{"compound": "BiFeSrBaO6", "space_group": "F-43m, #216", "method": "WC", "calculated band gap [eV]": 0.0}
{"compound": "MoWTa4C6", "space_group": "P3m1, #156", "method": "GGA-PBE", "formation energy [eV/atom]": -0.4}
{"compound": "Cr2CuScS4", "space_group": "P4/mmm, #123", "system": "P = 2.5 GPa", "method": "r²SCAN", "lattice constant a [Å]": 4.433, "lattice constant c [Å]": 6.570, "density [g/cm³]": 4.382, "mean distance to the nearest neighbour [Å]": 2.310, "shortest distance from S to its first shell of neighbours [Å]": 2.333, "longest distance from S to its first shell of neighbours [Å]": 2.333}
{"compound": "Si2CGe", "space_group": "P3m1", "system": "-3.6% uniaxial strain along [0001]", "method": "PET-OMat-S (machine-learned potential)", "volume [Å³/atom]": 15}
{"compound": "PbCsBr2I", "space_group": "P4/mmm, #123", "system": "uniaxial strain ε = +1.6% along [110]", "method": "PET-MAD-S 1.6 (machine-learned potential)", "volume [Å³/atom]": 45}
{"compound": "Hg2STe", "space_group": "P3m1, #156", "system": "at the lattice parameters of Cd2STe", "method": "PET-OMat-S+D3(BJ) (machine-learned potential)", "bulk modulus [GPa]": 50}
{"compound": "cubic boron monoarsenide", "space_group": "F-43m, #216", "measured": "band gap 1.83 eV (zincblende, single crystal, UV-Vis transmission)", "method": "GW (G₀W₀@PBE)", "calculated band gap [eV]": 1.7}
{"compound": "SnSi3C2Ge2", "space_group": "Pmm2", "method": "GGA-PBEsol", "volume [Å³/atom]": 16}
{"compound": "Ga2In3N5", "space_group": "Cm, #8", "method": "PET-OMat-S (machine-learned potential)", "volume [Å³/atom]": 14}
{"compound": "PtHfSi2", "space_group": "Pmma, #51", "method": "GGA-PBEsol", "density of states within about 0.2 eV of the Fermi level [states/eV per atom]": 0.516}
{"compound": "P2Se", "space_group": "I41/amd, #141", "method": "PET-OMAD-S (machine-learned potential)", "bulk modulus [GPa]": 88}
{"compound": "magnesium difluoride (MgF2)", "space_group": "R-3m, #166", "measured": "MgF2 (P42/mnm): density 3.148 g/cm³ (theoretical density)", "method": "PBE+D3(BJ)", "density [g/cm³]": 3.024, "mean distance to the nearest neighbour [Å]": 2.021, "lattice constant a [Å]": 3.118, "lattice constant c [Å]": 12.19, "mean distance from the F site to its 3 nearest neighbours [Å]": 2.021}